First-principles data

Formula & Space group & Case & Theory & Remark & Result & experiment \\
\hline
Zn2CdO3 & P3m1, #156 & aluminum substituting for cadmium, sublattice concentration 1/4 & MACE-MPA-0 (machine-learned potential) & - & ΔE_sub -4.60 eV & - \\
Zn2Ca2S3Se(11-20) slab & P3m1, #156 & slab thickness = 10.4 Å & CHGNet 0.3.0 (machine-learned potential) & - & surface energy per unit area 0.27 J m⁻² & - \\
InP & I-4m2, #119 & lead substituting for indium, -0.5% (001) epitaxial strain, dopant fraction 1/16 & PBE+D3(BJ) & doubtful & net magnetic moment of the simulation cell (spin only) 0.491 μ_B; maximum site-projected spin moment 0.051 μ_B & - \\
Cd2ZnTe3 & Cm & Ag substituting for Zn, 1 in 5 & r2SCAN+rVV10 & - & ΔE_sub 1.47 eV & - \\
AlGa2PAs2(11-20) slab & P3m1, #156 & slab thickness = 7.9 Å & DFT (PBEsol) & - & ionisation energy 5.22 eV & - \\
AlNaSi & - & (100) slab, ~8 Å thick & r2SCAN meta-GGA & - & ionisation energy 3.38 eV & - \\
PbO & Pmn2_1, #31 & 2D form, number of layers: 3 & DFT-LDA & doubtful: the k-points may have missed a band edge, or a crossing of bands & EA 3.09 eV & - \\
ordered MnS0.5Se0.5 & R-3m, #166 & neutral selenium-on-sulfur antisite, periodic cell with 28 atoms & DFT (PBEsol) & - & average nearest-neighbor outward relaxation at the defect site 0.108 Å; largest displacement magnitude among host-lattice atoms 0.113 Å & - \\
Y2C2IBr & - & 2D form & rSCAN & - & WF 4.49 eV & - \\
Hf6FeGa2 & P-62m & - & DFT-LDA & - & DOS near E_F (about ±0.4 eV) 0.998 states/eV per atom & - \\
V3GeN & Cmcm, #63 & carbon substituting for nitrogen, sublattice concentration 1/6 & DFT (PBEsol) & - & DOS near E_F (about ±0.4 eV) 0.775 states/eV per atom & - \\
AlYO3(11-20) slab & R-3c, #167 & slab thickness = 7.9 Å & DFT (PBEsol) & - & EA 2.49 eV & - \\
ZnK4As2(11-20) slab & R-3m, #166 & slab thickness = 14.2 Å & DFT (PBEsol) & - & EA 2.48 eV & - \\
GaP(0001) slab & R-3m, #166 & slab thickness = 18.9 Å & DFT (PBE) & - & WF 4.59 eV & GaP (F-43m): work function = 4.8 eV \\
θ-TaN & P-6m2, #187 & neutral missing tantalum atom, periodic cell with 36 atoms & DFT (PBEsol) & - & DOS near E_F (about ±0.4 eV) 0.211 states/eV per atom & - \\
Sn3SSe5 & Cm & - & r2SCAN+D3(BJ) & - & formation enthalpy -0.46 eV atom⁻¹ & - \\
orthorhombic CaTiO3 & Pnma & - & PET-MAD-S 1.6 (machine-learned potential) & - & atomic volume 11.1 Å³ per atom & volume = 11.18 Å³/atom (diffraction) \\
Si2CGe(100) slab & Pmn2_1, #31 & slab thickness = 6.8 Å & DFT-LDA & - & EA 4.61 eV & - \\
Zr2HfN3 & I4/mmm, #139 & neutral missing nitrogen atom (next to 1 Hf and 5 Zr), 30-atom cell, μ_i = μ_i(pure element) & r2SCAN meta-GGA & doubtful: it includes the strain energy of another functional's geometry & formation energy 3.66 eV & - \\
GeSi2N4 & Imma, #74 & carbon substituting for nitrogen (next to 1 Ge and 3 Si), sublattice concentration 1/16 & DFT (PBEsol) & - & theoretical largest energy gap near the Fermi level 1.245 eV; theoretical energy separation between the highest filled and lowest empty states 0.000 eV & - \\
Al2Ni4CoSi3 & Amm2, #38 & - & DFT (PBEsol) & - & formation enthalpy -0.57 eV atom⁻¹ & - \\
NiCoFe(100) slab & I4mm, #107 & slab thickness = 6.1 Å & WC & - & WF 3.99 eV & - \\
Co3Ag(111) slab & Pm-3m, #221 & slab thickness = 8.5 Å & EAM (force field) & - & surface energy per unit area 1.45 J m⁻² & - \\
Cd2Zn3S3Se2 & R3m & (11-20) surface, 3.9 Å film & LAK & - & EA 3.31 eV & - \\